Within PBEsol, Sn2PbP2Se6 (P-3) is found to have a volume of 27 Å³ per atom.
cubic Ge7C (P-43m, #215) was studied in r2SCAN, where its volume equals 20 Å³ per atom.
monoclinic LuH2O2Cl (P2_1/m, #11) was studied in r2SCAN, where its volume equals 11 Å³ per atom. Experimentally, it has a volume of 11.46 Å³/atom (140 K, diffraction).
ZnCu (Fd-3m) was studied in r2SCAN, where its volume equals 12 Å³ per atom. Experimentally, ZnCu (Pm-3m) has a volume of 12.77 Å³/atom (diffraction).
Within SevenNet-l3i5 (machine-learned potential), ZrPtNiPd3 (R3m) is found to have a volume of 16 Å³ per atom.
Within PBEsol, rhombohedral SrCoNi2 (R-3m, #166) is found to have a volume of 18 Å³ per atom.
monoclinic MgCu5 (C2/m, #12) was studied in PET-OMAD-S (machine-learned potential), where its volume equals 12 Å³ per atom.
Cd4TeSe2S (Cm) was studied in SevenNet-l3i5 (machine-learned potential), where its volume equals 30 Å³ per atom.
Within PET-OMAD-S (machine-learned potential), Mg2CdHgTeSe3 (P1) is found to have a volume of 29 Å³ per atom.
Within r2SCAN, monoclinic Ag3Sc2AlO6 (C2/m, #12) is found to have a volume of 13 Å³ per atom.
Within SevenNet-0 (machine-learned potential), trigonal MnFe4Co (P3m1, #156) is found to have a volume of 11 Å³ per atom.
Within PET-OMAD-S (machine-learned potential), orthorhombic Ba2PtAuAl4 (Amm2, #38) is found to have a volume of 24 Å³ per atom.
Within PET-MAD-S 1.6 (machine-learned potential), HfRh2Al5 (I4/mmm) is found to have a volume of 15 Å³ per atom.
Within PBEsol, orthorhombic Ba2Ru2AsP (Imma, #74) is found to have a volume of 27 Å³ per atom.
Within HSE06+D3(BJ), monoclinic Te (C2, #5) is found to have a volume of 31 Å³ per atom. In the lab, Te (P3121) shows a volume of 33.99 Å³/atom (diffraction).
Within PBEsol, triclinic Ag3PtAu4Al8 (P1, #1) is found to have a volume of 17 Å³ per atom.
Within r2SCAN, tetragonal RbLiZnS2 (I-4m2, #119) is found to have a volume of 22 Å³ per atom.
Within PBEsol, monoclinic BaCuCrS3 (P2_1/m, #11) is found to have a volume of 19 Å³ per atom.
Within MACE-MPA-0 (machine-learned potential), LaAl2C2 (P-3m1) is found to have a volume of 14 Å³ per atom.
orthorhombic Cu2SiTe3 (Imm2, #44) was studied in r2SCAN, where its volume equals 26 Å³ per atom.
orthorhombic TaNb2Mo2Si10 (Fmmm, #69) was studied in PBEsol, where its volume equals 14 Å³ per atom.
monoclinic Zr2NbSnS6Te2 (Cm, #8) was studied in r2SCAN+D3(BJ), where its volume equals 24 Å³ per atom.
Within r2SCAN, InNiF6 (R-3) is found to have a volume of 13 Å³ per atom.
trigonal Cs4SeSO6 (P3m1, #156) was studied in r2SCAN, where its volume equals 24 Å³ per atom.